First-principles data

In the lab, LiI (Fm-3m) shows a Poisson's ratio of 0.264 (single crystal, 300 K), a longitudinal speed of sound of 2.844 km/s (NaCl structure, polycrystal, derived from elastic constants and density, VRH average), a transverse speed of sound of 1.608 km/s (isotropic speed) and a Debye temperature of 200.5 K (calorimetric, low-temperature heat capacity). LiI in Fm-3m was studied in GGA-PBEsol, where its Poisson's ratio (Hill average) equals 0.228, its longitudinal speed of sound in a polycrystal equals 3.152 km/s, its transverse speed of sound in a polycrystal equals 1.872 km/s and its elastic Debye temperature equals 209.1 K.

Measurements on AlSb (F-43m) find a Poisson's ratio of 0.33 (zincblende), a longitudinal speed of sound of 4.91 km/s, a transverse speed of sound of 2.84 km/s and a Debye temperature of 292 K (zincblende, 300 K). Within PET-OMAD-S (machine-learned potential), zinc blende aluminum antimonide is found to have a Poisson's ratio (Hill average) of 0.244, a longitudinal speed of sound in a polycrystal of 4.521 km/s, a transverse speed of sound in a polycrystal of 2.632 km/s and an elastic Debye temperature of 282.5 K.

NbMoN2 in Imm2 was studied in GGA-PBEsol, where its Poisson's ratio (Hill average) equals 0.248, its longitudinal speed of sound in a polycrystal equals 8.588 km/s, its transverse speed of sound in a polycrystal equals 4.973 km/s and its elastic Debye temperature equals 756.3 K.

Measurements on ZnS (F-43m) find a Poisson's ratio of 0.29 (sphalerite, CVD material), a longitudinal speed of sound of 5.51 km/s (β), a transverse speed of sound of 2.56 km/s (sphalerite, mean value for mineral) and a Debye temperature of 315 K (zincblende). cubic zinc sulfide was studied in GGA-PBEsol, where its Poisson's ratio (Hill average) equals 0.313, its longitudinal speed of sound in a polycrystal equals 5.479 km/s, its transverse speed of sound in a polycrystal equals 2.859 km/s and its elastic Debye temperature equals 356.0 K.

Na3As-type lithium phosphide ((11-20)-plane biaxial strain: +1.5%) was studied in GGA-PBEsol, where its Poisson's ratio (Hill average) equals 0.156, its longitudinal speed of sound in a polycrystal equals 7.459 km/s, its transverse speed of sound in a polycrystal equals 4.762 km/s and its elastic Debye temperature equals 635.7 K.

rock salt strontium telluride in Fm-3m, #225 was studied in GGA-PBEsol, where its Poisson's ratio (Hill average) equals 0.246, its longitudinal speed of sound in a polycrystal equals 3.620 km/s, its transverse speed of sound in a polycrystal equals 2.100 km/s and its elastic Debye temperature equals 209.8 K.

Measurements on Sn (Fd-3m) find a Debye temperature of 210 K (gray, calorimetric, low-temperature limit). Measurements on Sn (I41/amd) find a longitudinal speed of sound of 3.32 km/s (298 K) and a transverse speed of sound of 1594 m/s (293 K). Measurements on Sn (beta (white tin), I41/amd) find a Poisson's ratio of 0.33. Within PET-OMAD-S (machine-learned potential), diamond cubic tin is found to have a Poisson's ratio (Hill average) of 0.308, a longitudinal speed of sound in a polycrystal of 3.424 km/s, a transverse speed of sound in a polycrystal of 1.805 km/s and an elastic Debye temperature of 184.0 K.

Within GGA-PBEsol, rock salt scandium arsenide in Fm-3m, #225 (pressurized to 10 GPa) is found to have a Poisson's ratio (Hill average) of 0.277, a longitudinal speed of sound in a polycrystal of 6.367 km/s, a transverse speed of sound in a polycrystal of 3.537 km/s and an elastic Debye temperature of 446.3 K.

Within GGA-PBEsol, antifluorite potassium telluride is found to have a Poisson's ratio (Hill average) of 0.291, a longitudinal speed of sound in a polycrystal of 3.023 km/s, a transverse speed of sound in a polycrystal of 1.640 km/s and an elastic Debye temperature of 154.3 K.

beta-PdCu was studied in GGA-PBEsol, where its Poisson's ratio (Hill average) equals 0.369.

As measured, RbBr (Fm-3m) has a Poisson's ratio of 0.301 (rock salt, single crystal, 300 K, Hill average of measured single-crystal constants, ultrasonic pulse), a longitudinal speed of sound of 2.59 km/s (at 298 K), a transverse speed of sound of 1.37 km/s (B1, polycrystal) and a Debye temperature of 131 K (calorimetric, low-temperature limit). rock-salt RbBr in Fm-3m was studied in GGA-PBE, where its Poisson's ratio (Hill average) equals 0.274, its longitudinal speed of sound in a polycrystal equals 2.531 km/s, its transverse speed of sound in a polycrystal equals 1.413 km/s and its elastic Debye temperature equals 133.5 K.

Experimentally, unstrained TlCl (Pm-3m) has a Poisson's ratio of 0.33. thallium chloride in Fm-3m, #225 (fixed CsCl cell) was studied in GGA-PBEsol (remark: doubtful), where its Poisson's ratio (Hill average) equals 0.288.

In the lab, CsCl (CsCl structure, Pm-3m) shows a Debye temperature of 159 K (298 K, from elastic constants). In the lab, CsCl (CsCl type, Pm-3m) shows a longitudinal speed of sound of 2.809 km/s (298 K, Hill average from single-crystal constants, ultrasonic pulse) and a transverse speed of sound of 1.576 km/s (293 K, Hill average from single-crystal constants, ultrasonic pulse). In the lab, CsCl (Pm-3m) shows a Poisson's ratio of 0.266 (298 K, adiabatic, Hill average of single-crystal elastic constants, ultrasonic). Within GGA-PBEsol, rock-salt CsCl in Fm-3m is found to have a Poisson's ratio (Hill average) of 0.305, a longitudinal speed of sound in a polycrystal of 2.633 km/s, a transverse speed of sound in a polycrystal of 1.395 km/s and an elastic Debye temperature of 134.8 K.

Experimentally, InN (wurtzite, P63mc) has a Debye temperature of 660 K (calorimetric, calorimetry). Within GGA-PBEsol, InN in F-43m is found to have a Poisson's ratio (Hill average) of 0.327, a longitudinal speed of sound in a polycrystal of 5.460 km/s, a transverse speed of sound in a polycrystal of 2.769 km/s and an elastic Debye temperature of 370.4 K.

antifluorite lithium sulfide in Fm-3m, #225 was studied in GGA-PBEsol, where its Poisson's ratio (Hill average) equals 0.185, its longitudinal speed of sound in a polycrystal equals 7.179 km/s, its transverse speed of sound in a polycrystal equals 4.464 km/s and its elastic Debye temperature equals 593.1 K.

In experiments on CsBr (Pm-3m), the Poisson's ratio is 0.26 (cubic, 293 K, polycrystalline average calculated from single-crystal elastic data), the longitudinal speed of sound is 2.464 km/s (CsCl structure, polycrystal, derived from elastic constants and density, VRH average), the transverse speed of sound is 1.393 km/s (CsCl structure, polycrystal, derived from elastic constants and density, VRH average) and the Debye temperature is 148 K. CsCl-type CsBr in Pm-3m was studied in GGA-PBEsol, where its Poisson's ratio (Hill average) equals 0.250, its longitudinal speed of sound in a polycrystal equals 2.488 km/s, its transverse speed of sound in a polycrystal equals 1.436 km/s and its elastic Debye temperature equals 140.8 K.

cristobalite-type BPO4 in I-4 (+3% biaxial strain in the (100) plane) was studied in GGA-PBEsol, where its Poisson's ratio (Hill average) equals 0.056, its longitudinal speed of sound in a polycrystal equals 7.006 km/s, its transverse speed of sound in a polycrystal equals 4.805 km/s and its elastic Debye temperature equals 694.2 K.

Experimentally, ZrC (Fm-3m) at ambient pressure has a Poisson's ratio of 0.196, a longitudinal speed of sound of 8.24 km/s (298 K) and a Debye temperature of 649 K (calorimetric, per gram-atom basis, average or preferred value, low-temperature heat capacity). Within GGA-PBEsol, rock-salt ZrC in Fm-3m (at 16 GPa) is found to have a Poisson's ratio (Hill average) of 0.233, a longitudinal speed of sound in a polycrystal of 8.835 km/s, a transverse speed of sound in a polycrystal of 5.214 km/s and an elastic Debye temperature of 751.2 K.

Measurements on GaSb (F-43m) at ambient pressure find a Poisson's ratio of 0.248 (isotropic average of measured elastic constants), a longitudinal speed of sound of 4.3 km/s and a transverse speed of sound of 2.52 km/s. Measurements on GaSb (zincblende, F-43m) at ambient pressure find a Debye temperature of 266 K (300 K). Within GGA-PBEsol, zinc blende gallium antimonide in F-43m, #216 (pressurized to 8 GPa) is found to have a Poisson's ratio (Hill average) of 0.330, a longitudinal speed of sound in a polycrystal of 4.590 km/s, a transverse speed of sound in a polycrystal of 2.313 km/s and an elastic Debye temperature of 262.9 K.

Measurements on CoSe2 (Pa-3) find a Debye temperature of 345 K (calorimetric, low-temperature specific heat). Within GGA-PBEsol, cubic CoSe2 in Pa-3 is found to have a Poisson's ratio (Hill average) of 0.242, a longitudinal speed of sound in a polycrystal of 5.583 km/s, a transverse speed of sound in a polycrystal of 3.259 km/s and an elastic Debye temperature of 429.8 K.

Experiment gives AlN (P63mc) a longitudinal speed of sound of 10.72 km/s (typical polycrystalline ceramic, density 3.23 g/cm3) and a transverse speed of sound of 6.396 km/s (single crystal, average of measured single-crystal elastic constants). Experiment gives AlN (hexagonal, P63mc) a Poisson's ratio of 0.25 (ceramic). Experiment gives AlN (wurtzite, P63mc) a Debye temperature of 950 K (0 K, calorimetric). B1 aluminum nitride was studied in DFT-LDA, where its Poisson's ratio (Hill average) equals 0.164, its longitudinal speed of sound in a polycrystal equals 11.92 km/s, its transverse speed of sound in a polycrystal equals 7.556 km/s and its elastic Debye temperature equals 1231 K.

B3 beryllium selenide (pressurized to 10 GPa) was studied in GGA-PBEsol, where its Poisson's ratio (Hill average) equals 0.281, its longitudinal speed of sound in a polycrystal equals 6.412 km/s, its transverse speed of sound in a polycrystal equals 3.541 km/s and its elastic Debye temperature equals 474.0 K.

Within GGA-PBE, niningerite (magnesium sulfide) is found to have a Poisson's ratio (Hill average) of 0.216, a longitudinal speed of sound in a polycrystal of 7.402 km/s, a transverse speed of sound in a polycrystal of 4.455 km/s and an elastic Debye temperature of 561.2 K.

Experiment gives CsF (Fm-3m) a Poisson's ratio of 0.318 (Voigt-Reuss-Hill average of Haussühl's measured elastic constants) and a Debye temperature of 245 K (from measurements near half the Debye temperature). rock salt cesium fluoride was studied in GGA-PBE, where its Poisson's ratio (Hill average) equals 0.302, its longitudinal speed of sound in a polycrystal equals 2.757 km/s, its transverse speed of sound in a polycrystal equals 1.467 km/s and its elastic Debye temperature equals 159.8 K.

rock salt barium sulfide was studied in GGA-PBE, where its Poisson's ratio (Hill average) equals 0.256, its longitudinal speed of sound in a polycrystal equals 4.191 km/s, its transverse speed of sound in a polycrystal equals 2.400 km/s and its elastic Debye temperature equals 247.1 K.

rock-salt SrS in Fm-3m was studied in GGA-PBEsol, where its Poisson's ratio (Hill average) equals 0.233, its longitudinal speed of sound in a polycrystal equals 5.168 km/s, its transverse speed of sound in a polycrystal equals 3.050 km/s and its elastic Debye temperature equals 336.6 K.

Within GGA-PBEsol, L12 YPt3 in Pm-3m, #221 is found to have a Poisson's ratio (Hill average) of 0.306, a longitudinal speed of sound in a polycrystal of 4.330 km/s, a transverse speed of sound in a polycrystal of 2.290 km/s and an elastic Debye temperature of 297.8 K.

In the lab, HfC (Fm-3m) shows a Poisson's ratio of 0.17 (298 K) and a Debye temperature of 549 K (calorimetric, per gram-atom basis, average or preferred value, low-temperature heat capacity). Within GGA-PBE, B1 hafnium carbide is found to have a Poisson's ratio (Hill average) of 0.194, a longitudinal speed of sound in a polycrystal of 6.218 km/s, a transverse speed of sound in a polycrystal of 3.830 km/s and an elastic Debye temperature of 541.6 K.

In the lab, TiC (Fm-3m) shows a Poisson's ratio of 0.19, a longitudinal speed of sound of 10.12 km/s (ceramic, ultrasonic pulse-echo), a transverse speed of sound of 6.1 km/s (ceramic, 96% dense, pulse-echo ultrasonic) and a Debye temperature of 940 K (from elastic constants, per gram-atom basis, average or preferred value). Within GGA-PBEsol, B3 titanium carbide is found to have a Poisson's ratio (Hill average) of 0.408, a longitudinal speed of sound in a polycrystal of 7.525 km/s, a transverse speed of sound in a polycrystal of 2.964 km/s and an elastic Debye temperature of 426.9 K.

Within GGA-PBEsol, TiNbMoAl in F-43m is found to have a Poisson's ratio (Hill average) of 0.370, a longitudinal speed of sound in a polycrystal of 5.961 km/s, a transverse speed of sound in a polycrystal of 2.709 km/s and an elastic Debye temperature of 360.9 K.

Experiment gives ScN (Fm-3m) a Debye temperature of 721 K. rock-salt ScN in Fm-3m was studied in GGA-PBE, where its Poisson's ratio (Hill average) equals 0.191, its longitudinal speed of sound in a polycrystal equals 9.769 km/s, its transverse speed of sound in a polycrystal equals 6.037 km/s and its elastic Debye temperature equals 877.5 K.

Experimentally, PbF2 (Fm-3m) has a Poisson's ratio of 0.334 (fluorite, 298 K, Hill average of single-crystal elastic constants, resonance), a longitudinal speed of sound of 3.407 km/s (fluorite, 298 K, Hill average of single-crystal elastic constants, resonance), a transverse speed of sound of 1.72 km/s (fluorite, polycrystal) and a Debye temperature of 218 K (β). Within r2SCAN+rVV10, PbF2 in Fm-3m is found to have a Poisson's ratio (Hill average) of 0.363, a longitudinal speed of sound in a polycrystal of 3.788 km/s, a transverse speed of sound in a polycrystal of 1.755 km/s and an elastic Debye temperature of 228.6 K.